With PET-OMat-S+D3(BJ) (machine-learned potential), we obtain for baddeleyite-type scandium oxyfluoride an average volume per atom of 11.6 Å³ per atom. As measured, ScOF (P21/c) has a volume of 11.46 Å³/atom (diffraction). Calculations on CsCaSbCl6 (P312) with PBEsol (remark: doubtful) yield a hole conductivity effective mass (directional harmonic mean) of 6.958 m₀. With SevenNet-l3i5 (machine-learned potential), we obtain for PdCuAsO (P4/nmm) (+1.5% biaxial strain in the (001) plane) a strain energy of 4.528 meV per atom and an average in-plane stress (σ_xx + σ_yy)/2 (tensile > 0) of 2.769 GPa. Calculations on SrPdAl₂ (P2₁/m) with PBEsol (remark: doubtful: it relaxed to a cell whose proportions differ from the given one's by over 8%) yield a DOS within ~0.4 eV of E_F of 0.470 states/eV per atom, a Voigt–Reuss–Hill shear modulus of 34.17 GPa, a Young's modulus (Voigt–Reuss–Hill average) of 85.38 GPa, a frequency of the highest optical mode at Γ in the computed cell of 325.8 cm^-1, a Poisson's ratio (Hill) of 0.249 and a longitudinal sound speed in the polycrystalline material of 4.651 km/s. Calculations on C (C2/m) (-1% uniaxial strain along [100]) with PBEsol yield a calculated bandgap energy of 3.46 eV. In experiments on unstrained C (phase not stated), the band gap is 5.5 eV (indirect). Calculations on Y₂Ni₄InSi₃ (P4̄m2) with r2SCAN yield a ΔE_f of -0.72 eV atom⁻¹. Calculations on KBa₂O₆I (Fm3̄m) with PBEsol yield a longitudinal sound speed in the polycrystalline material of 4.755 km/s, a shear sound speed (polycrystalline) of 2.416 km/s and a Debye temperature derived from elastic moduli of 320.8 K. With HSE06, we obtain for ordered Cd₀.₈Zn₀.₂O (R3m) (at a pressure of 4 GPa) (remark: doubtful: the result may have an error that comes from the set-up or the analysis) an E_onset (α = 10 μm⁻¹) of 1.534 eV. With PET-OMat-S (machine-learned potential), we obtain for GaCoF₆ (R3̄) (at a pressure of 5 GPa) an average volume per atom of 10.6 Å³ per atom. Calculations on Hf2Ti2Si3 (C2/m) with PBEsol+DMFT yield a largest paramagnetic-state d-shell local moment at long times of 0.169 Bohr magnetons, a maximum short-time (τ = 0) d-shell moment of 1.631 Bohr magnetons and a quasiparticle mass enhancement of 1.127. With LDA, we obtain for γ-molybdenum monocarbide (P6̄m2) an elastic tensor component C13 of 195.7 GPa, an elastic tensor component C33 of 934.4 GPa, an elastic tensor component C44 of 289.1 GPa, a Poisson's ratio (Hill) of 0.223, a longitudinal sound speed in the polycrystalline material of 9.170 km/s and a shear sound speed (polycrystalline) of 5.473 km/s. In experiments on MoC (hexagonal), the Poisson's ratio is 0.204. With r2SCAN, we obtain for GdAgSe₂ (I4₁md) a magnetic moment of 1.75 μB/atom.